Formula & Space group & Case & Theory & Remark & Result & experimental value \\
\hline
C20H17N3O3 & P1 & - & HSE06+D3(BJ) & - & calculated bandgap energy 4.1 eV & - \\
C6H10O3 & P32 & under 8 GPa & evGW@r2SCAN & - & calculated lowest direct bandgap 8.477 eV & - \\
TiFeCoIn & F-43m & - & r²SCAN & - & bulk modulus B0 187 GPa & - \\
Ta6FeAl2 & P-62m & - & DFT-LDA & doubtful: it includes the strain energy of another functional's geometry & ΔHf -0.2 eV/atom & - \\
HfV2N & Cmmm & at the lattice parameters of HfTi2N & r2SCAN+rVV10 & - & average DOS within approximately ±0.2 eV of the Fermi level 0.777 states/eV per atom; mean Fermi velocity ⟨vF⟩ 2.712 10⁵ m/s; near-EF spin polarization 15.33 %; largest atomic spin magnetic moment 0.499 μ_B & - \\
HfMo2S8 & P-3m1 & - & rev-vdW-DF2 & doubtful: it relaxed to a cell whose proportions differ from the given one's by over 8% & effective mass of electrons 0.82 m_0 & - \\
Sr4Cr3O10 & I4/mmm & -0.8% biaxial strain in the (001) plane & r²SCAN & not the ground state & net magnetic moment μ 0.4 μB per atom & - \\
KHBr2 & I4/mcm & - & optB88-vdW & - & V/N 26 A^3/atom & - \\
Pb2CdTe3 & I4/mmm & - & GGA-PBEsol & - & elastic modulus C33 115.8 GPa; elastic modulus C44 13.24 GPa; Voigt-Reuss-Hill Poisson ratio ν_VRH 0.281; vL (polycrystal) 3.108 km s⁻¹; isotropic aggregate VS 1.716 km s⁻¹; Debye temperature ΘD from the average sound velocity 180.4 K & - \\
CsCl-type NpAs & - & - & mBEEF & - & ΔHf -0.3 eV/atom & - \\
MgCdSe2 & P3m1 & - & PBEsol+D3(BJ) & - & ΔHf -0.8 eV/atom & - \\
Ba3Mg2Cu2As4 & P-3m1 & -1% [11-20] uniaxial strain & r²SCAN & - & energy difference ΔE with respect to the unstrained lattice 0.806 meV atom⁻¹; uniaxial normal stress (compression negative) -0.939 GPa & - \\
Cr2NbWN4 & P3m1 & +1.6% biaxial strain in the (0001) plane & GGA-PBEsol & - & average DOS within approximately ±0.2 eV of the Fermi level 0.435 states/eV per atom; energy difference ΔE with respect to the unstrained lattice 8.607 meV atom⁻¹; average of the two in-plane principal stresses (tension taken as positive) 7.843 GPa & - \\
NbVI6 & P-31m & under uniaxial strain of +1.5% in the [11-20] direction, other dimensions fixed & DFT-LDA & - & average DOS within approximately ±0.2 eV of the Fermi level 0.795 states/eV per atom; near-EF spin polarization 70.08 %; largest atomic spin magnetic moment 2.265 μ_B & - \\
CsCl-type CuZr & - & +4.5% [111] uniaxial strain & WC & - & V/N 17 A^3/atom & - \\
C14H8Se2 & P21/c & - & r2SCAN+D3(BJ) & - & V/N 11 A^3/atom & volume 12.07 Å³/atom (298 K, diffraction) \\
Ba2IrAuIn4 & Amm2 & - & GGA-PBEsol & - & V/N 26 A^3/atom & - \\
Sn4Se3SC4N4F4 & Pm & - & rev-vdW-DF2 & - & calculated bandgap energy 2.6 eV & - \\
MoO2 & Pa-3 & applied [001]–[110] shear of +3.6% & GGA-PBEsol & - & calculated bandgap energy 0.0 eV & - \\
Ca2CN2H2 & P-3m1 & - & PET-OMat-S (machine-learned potential) & - & V/N 14 A^3/atom & - \\
CuScS2 & I-42d & - & BEEF-vdW & - & calculated lowest direct bandgap 1.469 eV & CuScS2 (P3m1): smallest direct gap 2.3 eV (optical absorption) \\
K3Na2AuO2Te & P-4m2 & under biaxial strain of +2% in the (001) plane & r2SCAN+D4 & - & effective mass of electrons 1.02 m_0 & - \\
ScCu2O4 & I41/a & - & GGA-PBEsol & - & bulk modulus B0 185 GPa & - \\
Mo3WSe12 & Cm & - & r2SCAN+rVV10 & - & V/N 27 A^3/atom & - \\